Computed values

Calculations on orthorhombic SnGeO4 (Cmmm, no. 65) with GGA-PBE yield a volume of 11.5 Å³ per atom. With GGA-PBEsol, we obtain for tetragonal La2PbS4 (I-42d, no. 122) a calculated widest gap near the Fermi level of 2.118 eV and a calculated gap between filled and empty levels of 2.118 eV. With r²SCAN+D4, we obtain for bcc In (001) (thickness t = 7.4 Å) a surface energy of 0.46 J/m². Experiment gives In (I4/mmm) a mean surface energy of 0.63 J/m² (generally measured just below melting point). With HSE06@PBE, we obtain for tetragonal Cd3F2Br4 (I4/mmm, no. 139) a calculated band gap of 2.99 eV. Calculations on a neutral Te vacancy in α-GeTe (R3m) (under +1% of biaxial strain in the (0001) plane, 32-atom cell) with HSE06@PBE yield a calculated widest gap near the Fermi level of 0.537 eV and a calculated gap between filled and empty levels of 0.537 eV. In the lab, undoped GeTe (distorted rock salt, R3m) shows a band gap of 0.6 eV. Calculations on trigonal FeCoNi (11-20) (P3m1, no. 156) (thickness t = 3.7 Å) with r²SCAN yield a work function of 4.07 eV. With GGA-PBE, we obtain for hexagonal TiNbN2 (11-20) (P-6m2, no. 187) (thickness t = 8.7 Å) a work function of 3.90 eV. With rev-vdW-DF2, we obtain for B2 IrAl (Pm-3m, no. 221) (remark: doubtful) a density of states within about 0.4 eV of the Fermi level of 0.255 states/eV per atom. Calculations on tetragonal RbInTe2 (I4/mcm, no. 140) with HSE06@PBE yield a calculated smallest direct gap of 2.113 eV. With PBE+D3, we obtain for a neutral Ga self-interstitial (Ga_i) in trigonal Ga2AlP2As (P3m1, no. 156) (24-atom supercell, referenced to the pure elements) (remark: doubtful: it includes the strain energy of another functional's geometry) a defect formation energy of 3.12 eV. With GGA-PBE, we obtain for ilmenite-type NiTiO3 a net moment of 0.40 μB per atom. In the lab, NiTiO3 (R-3) shows a saturation moment per atom of 0.446 μB (in a saturating field, 1.5 K, pulsed-field magnetisation). With GGA-PBE, we obtain for orthorhombic CoNiGeSi (010) (Pmn2_1, no. 31) (thickness t = 10.5 Å) a density of states within about 0.2 eV of the Fermi level of 0.764 states/eV per atom. Calculations on theta-Al2O3 (100) (C2/m, no. 12) (thickness t = 5.8 Å) with PW91 yield a surface energy of 0.82 J/m². In the lab, Al2O3 (phase not stated) shows a mean surface energy of 0.905 J/m² (polycrystal). With rVV10, we obtain for N substituting for S in W2SSe3 (P3m1) (1 in 4) a calculated gap between filled and empty levels of 0.000 eV. Calculations on AlIn3Sb3N (R3m) with MS2 (remark: doubtful: it includes the strain energy of another functional's geometry) yield an energy of mixing from In4Sb3N and Al4Sb3N in the P-43m structure of -17.59 meV/atom. Calculations on substitutional Ta on the Ti site (Ta_Ti) in orthorhombic HfTiGe2Si2 (F222, no. 22) (1 in every 6 substituted) with r²SCAN+SOC yield a density of states within about 0.4 eV of the Fermi level of 0.301 states/eV per atom. With PET-MAD-S 1.6+D3(BJ) (machine-learned potential), we obtain for tetragonal Cd2SiGeAs4 (I-4, no. 82) a shear modulus (Hill average) of 31.39 GPa, a Young's modulus (Hill average) of 81.07 GPa, a highest zone-centre vibration of the computed cell of 377.2 cm⁻¹, an energy of mixing from CdSiAs2 and CdGeAs2 in the I-42d structure of -1.378 meV/atom, a Poisson's ratio (Hill average) of 0.291 and a longitudinal speed of sound in a polycrystal of 4.460 km/s. With PBEsol+D3(BJ), we obtain for 4H-SiC (10-10) (slab thickness 5.4 Å, H-passivated) an ionization potential of 4.99 eV. Calculations on monoclinic Cd3ZnSSe3 (Cm, no. 8) with HSE yield a calculated smallest direct gap of 1.744 eV. Calculations on zincblende InBi (110) (thickness t = 11.9 Å) with GGA-PBE yield a calculated band gap of 0.00 eV. With HSE, we obtain for a sheet of monoclinic Bi2Sb2Se3Te3 (C2/m, no. 12) (2 monolayers) a calculated smallest direct gap of 0.673 eV. With r²SCAN, we obtain for orthorhombic Ba3Al2Si2 (Immm, no. 71) a density of states within about 0.4 eV of the Fermi level of 0.427 states/eV per atom. Calculations on GaN (10-10) (thickness t = 8.4 Å) with HSE06@PBE yield a calculated band gap of 2.65 eV. Measurements on bulk GaN (2H, P63mc) find a band gap of 3.39 eV (direct). With PBE+rVV10L, we obtain for CrB-type SrSi (001) (thickness t = 16.2 Å) a work function of 2.85 eV. With GGA-PBEsol, we obtain for monoclinic ZrTiO4 (C2, no. 5) a lattice constant c of 5.718 Å, a density of 4.378 g/cm³, a mean distance to the nearest neighbour of 1.932 Å and a mean distance from Zr to its 6 nearest neighbours of 2.077 Å. In experiments on ZrTiO4 (orthorhombic, Pbcn), the density is 5.15 g/cm³ (theoretical density from unit cell). With HSE06@PBE, we obtain for a sheet of rhombohedral Ga2TeSe (R3m, no. 160) (2 monolayers) a calculated band gap of 1.58 eV. When GaTe0.5Se0.5 (alloy, monoclinic, C2/m) is measured, the band gap is 1.8 eV (nanostructure, photoluminescence). With GGA-PBE, we obtain for the (010) surface of orthorhombic NiGe (Pnma) (7.0 Å film) a surface energy of 1.41 J/m². With MACE-MPA-0 (machine-learned potential), we obtain for Fe3CoPtNi (Amm2) a volume of 12.4 Å³ per atom. With HSE06@PBE, we obtain for a sheet of trigonal GeBrI (P3m1, no. 156) (3 monolayers) a calculated band gap of 2.30 eV. Calculations on a neutral Y-on-Ag antisite in AgY (Pm-3m) (32-atom cell, Y-rich) with LDA (remark: doubtful: it includes the strain energy of another functional's geometry) yield a defect formation energy of 0.68 eV. With GGA-PBEsol, we obtain for a neutral Se vacancy in zinc-blende ZnSe (F-43m) (32-atom cell, Zn-rich) a defect formation energy of 2.26 eV. Calculations on Ni (001) (thickness t = 19.3 Å) with GGA-PBE yield a mean distance to the nearest neighbour of 2.471 Å, a distance between the film's outermost nuclei of 17.48 Å and a shortest distance between two atoms of 2.442 Å.